Calculated properties

When Al8CoFeHf2 in I4/mmm, no. 139 is calculated with MS0, the volume is 15.2 Å³/atom.

When NbSr2O4 in I4/mmm, no. 139 (-1% uniaxial strain along [110]) is calculated with HSEsol, the volume is 14.1 Å³/atom.

When PtRuHfSc in F-43m, no. 216 is calculated with SOGGA, the volume is 16.7 Å³/atom.

When Sr3OS2 in P-3m1, no. 164 is calculated with SevenNet-0 (machine-learned potential), the volume is 24.2 Å³/atom.

We ran DFT (PBEsol) on ordered Ba0.5Sr0.25Ca0.25S in P2/m, no. 10 (+2.25% uniaxial strain along [100]) and found that its volume is 28.3 Å³/atom.

We ran OFR2 on ordered In0.6Al0.4P0.4As0.6 in R3m, no. 160 and found that its volume is 24.8 Å³/atom.

We ran DFT (r2SCAN) on Bi3AlGa3N in Pmm2, no. 25 and found that its volume is 24.1 Å³/atom.

We ran r2SCAN+rVV10 on NbHf3C4 in Cmmm, no. 65 and found that its volume is 12.0 Å³/atom.

When rutile SnO2 in P42/mnm (+2% biaxial strain in the (100) plane) is calculated with PET-OMAD-S+D3(BJ) (machine-learned potential), the volume is 12.2 Å³/atom. In the lab, unstrained SnO2 (P42/mnm) shows a volume of 11.91 Å³/atom (diffraction).

We ran hybrid DFT (HSE06) on HgGe2Sn2Te5 in Imm2, no. 44 and found that its volume is 29.2 Å³/atom.

We ran PBEsol+D3 on Cs2GeCl5I in I4mm, no. 107 and found that its volume is 31.2 Å³/atom.

When W5Sc in Cmmm, no. 65 is calculated with PET-MAD-S 1.6 (machine-learned potential), the volume is 16.5 Å³/atom.

We ran revPBE0+SOC on Al5In2As4Sb3 in R3m, no. 160 and found that its volume is 27.4 Å³/atom.

We ran PET-OMAD-S (machine-learned potential) on Ta2Ga in I4/mmm and found that its volume is 16.8 Å³/atom.

When Al2PAs in P3m1 (at 0.5 GPa) is calculated with GFN1-xTB (tight binding), the volume is 21.3 Å³/atom.

When BiSbSSe2 in Cm is calculated with rVV10, the volume is 28.1 Å³/atom.

When Ba2SrSeO6 in Fm-3m is calculated with DFT (r2SCAN), the volume is 14.8 Å³/atom.

When ordered In0.25Al0.75N in P3m1, no. 156 (+1.6% biaxial strain in the (0001) plane) is calculated with DFT-LDA, the volume is 11.6 Å³/atom.

We ran DFT (PBEsol) on AlLa3O in Pm-3m, no. 221 and found that its volume is 24.5 Å³/atom.

We ran DFT (r2SCAN) on Zn2MgSe3 in Cm, no. 8 and found that its volume is 23.9 Å³/atom.

When baddeleyite-type LuOF is calculated with SevenNet-0 (machine-learned potential), the volume is 13.4 Å³/atom.

We ran DFT (r2SCAN) on Ti3SiN2 in P63/mmc and found that its volume is 11.3 Å³/atom.

When ZnCoRuTa in F-43m, no. 216 is calculated with DFT (PBEsol), the volume is 13.4 Å³/atom.

We ran PET-OMAD-S (machine-learned potential) on GaAgMg2Te4 in I-42m, no. 121 (+1.5% uniaxial strain along [001]) and found that its volume is 31.8 Å³/atom.